| Formula | Symmetry | Case | Functional | Remark | Calculated band gap E_g [eV] | measured |
|---|---|---|---|---|---|---|
| sodium hafnium selenide (Na4Hf3Se14) | C2/c | - | hybrid DFT (HSE06) | - | 2.17 | - |
| K4S3Cl2 | Cmc21 | - | an optimally tuned hybrid | - | 4.25 | - |
| MgCdGeSe4 | Pnma | start: r²SCAN | GW (G0W0 from r2SCAN) | - | 2.37 | - |
| dizinc pyrophosphate | C2/c | - | r2SCAN+rVV10 | - | 4.56 | - |
| ordered Mg0.4Zn0.6Pd | P4/mmm | - | DFT (r2SCAN) | - | 0.00 | - |
| Be2(SCN)2S | P-3m1 | - | r2SCAN+rVV10 | - | 0.55 | - |
| cesium lanthanum double tungstate | I-4 | - | DD-r2SCANH with spin-orbit coupling | - | 6.52 | - |
| K4H3(OH) | R3m | - | hybrid DFT (HSE06) | - | 4.37 | - |
| lutetium indium sulfide (LuInS2) | R-3m | - | hybrid DFT (HSE06) | - | 1.22 | - |
| rubidium zinc titanium oxide (Rb2ZnTiO4) | Pc | - | hybrid DFT (HSE06) | - | 5.25 | - |
| yttrium cobalt boride (YCo4B) | P6/mmm | - | DFT (r2SCAN) | - | 0.00 | - |
| Cs2GeBrCl3 | Cm | - | r2SCAN+rVV10 | - | 2.37 | - |
| barium tin phosphide (BaSn2P2) | P42mc | - | hybrid DFT (HSE06) | - | 1.47 | - |
| technetium platinum boride (Tc4Pt5B) | R3m | - | DFT (r2SCAN) | - | 0.00 | - |
| calcium osmium hydride (CaOsH8) | P422 | - | hybrid DFT (HSE06) | - | 2.95 | - |
| K5Ti3O6F5 | P21 | - | hybrid DFT (HSE06) | - | 3.18 | - |
| intermetallic Zr3Rh2 | P63mc | - | DFT (r2SCAN) | - | 0.00 | - |
| L-SbOF | Pnma | - | hybrid DFT (HSE06) | - | 4.18 | - |
| intermetallic Na4AuTl | Fmmm | - | DFT (r2SCAN) | - | 0.00 | - |
| Cd5Se4I2 | P-4m2 | - | DD-r2SCANH with spin-orbit coupling | - | 2.16 | - |
| dicalcium nitride hydride | R-3m | - | hybrid DFT (HSE06) | - | 2.94 | - |
| NbOCl3·H2O | P21/m | - | DD-r2SCANH with spin-orbit coupling | - | 5.70 | - |
| ordered Ga0.5Al0.5Cl2 | P4/n | - | hybrid DFT (HSE06) | - | 5.06 | - |
| Ba2IrTaO6 | Fm-3m | - | hybrid DFT (HSE06) | - | 3.30 | - |
| BaMgSbAs | Imm2 | - | r2SCAN+rVV10 | - | 0.30 | - |
| BaThF6 | Pm-3 | - | hybrid DFT (HSE06) | - | 6.55 | - |
| rock-salt sodium bromide | - | - | DD-RSH-CAM with spin-orbit coupling | - | 7.30 | band gap = 7.7 eV (single crystal) |
| AgSbPoI2 | R3m | - | HSE06+D3 | - | 0.86 | - |
| K2CdSiTe4 | C2 | - | r2SCAN+rVV10 | - | 1.93 | - |
| β-TeO2 | Pbca | - | DD-r2SCANH with spin-orbit coupling | - | 3.87 | optical gap = 3.7 eV (optical absorption) |
| neodymium orthotantalate | Cmc21 | - | DFT (r2SCAN) | 4f levels left out | 4.03 | - |
| thallium iridium chloride (TlIrCl6) | R-3m | - | hybrid DFT (HSE06) | - | 1.43 | - |